[PBE] clinopyroxene magnesium metagermanate (C2/c), (001) slab, t_film = 10.2 Å: VBM depth below vacuum = 6.3 eV
[LDA] WS2 (tungsten disulphide) (P63/mmc), 2D sheet, 2 layers thick: VBM depth below vacuum = 5.5 eV [lab value: WS2 (R3m): ionisation energy = 5.74 eV (film, 1 layer)]
[PBE] titanium tin sulfide (TiSnS4), 2D sheet: VBM depth below vacuum = 6.4 eV
[PBE] silver tungsten oxide (Ag4WO4) (I4/mmm), (001) slab, t_film = 9.7 Å: VBM depth below vacuum = 5.2 eV
[PBE] lanthanum nickel tin oxide (La2NiSnO6) (P21/c), (010) slab, t_film = 5.8 Å: VBM depth below vacuum = 4.5 eV
[optB86b-vdW] magnesium tin sulfide (Mg2SnS3) (P-3m1), (10-10) slab, t_film = 16.4 Å: VBM depth below vacuum = 4.2 eV
[SCAN] Sb2S3, sheet: VBM depth below vacuum = 5.7 eV
[PBEsol] orthorhombic ZnSiN2 (Pna21), (010) surface, 12.5 Å film: VBM depth below vacuum = 6.1 eV
[LDA] cadmium mercury telluride (CdHgTe2) (R3m), (11-20) slab, t_film = 7.1 Å: VBM depth below vacuum = 5.1 eV
[RPBE] RbAsF6 (rubidium hexafluoroarsenate) (R-3), (11-20) slab, t_film = 11.7 Å: VBM depth below vacuum = 9.2 eV
[BLYP] Zn4MgSSe4 (R3m), (11-20) slab, t_film = 6.1 Å: VBM depth below vacuum = 5.5 eV
[PBE] scandium gallium aluminum nitride (ScGaAl2N4) (Cm), (010) slab, t_film = 4.9 Å: VBM depth below vacuum = 4.8 eV
[PBEsol] BiSbTe3 (R3m), 2D sheet, 1-layer slab: VBM depth below vacuum = 5.1 eV
[HSE06@PBE] InGaN2 (I-42d), (110) surface, 6.8 Å film: VBM depth below vacuum = 6.2 eV
[r²SCAN] CuPt-ordered GaInP2 (R3m), (11-20) slab, t_film = 6.0 Å: VBM depth below vacuum = 5.5 eV
[vdW-DF-cx] Ge2SeTe (P21/m), 2D sheet, 1-layer slab: VBM depth below vacuum = 4.3 eV
[rVV10] Mo2S3Se (Pm), 2D sheet, 1-layer slab (remark: doubtful): VBM depth below vacuum = 6.1 eV
[rev-vdW-DF2] karrooite (magnesium dititanate), (001) slab, t_film = 10.1 Å: VBM depth below vacuum = 6.4 eV
[r²SCAN] CaF2 (calcium fluoride) (Fm-3m), (111) slab, t_film = 15.6 Å: VBM depth below vacuum = 8.5 eV [lab value: CaF2 (Fm-3m): ionisation energy = 11.96 eV (printed as work function, Fermi energy plus half the gap)]
[r²SCAN+rVV10] SnGeS2Se2 (Pm), 2D sheet, 1-layer slab (remark: doubtful): VBM depth below vacuum = 6.4 eV
[SCAN] I-Cu2WS4 (I-42m), sheet, 3 layers: VBM depth below vacuum = 5.9 eV
[PBE+D3(BJ)] MgSnN2 (magnesium tin nitride) (R3m), (11-20) slab, t_film = 5.1 Å: VBM depth below vacuum = 4.9 eV
[PBEsol+D3(BJ)] In2PBr (Pmn21), (100) slab, t_film = 6.2 Å: VBM depth below vacuum = 4.7 eV
[PBEsol] wurtzite indium(III) antimonide (P63mc), (11-20) slab, t_film = 6.9 Å: VBM depth below vacuum = 4.9 eV [lab value: InSb (F-43m): ionisation energy = 4.77 eV]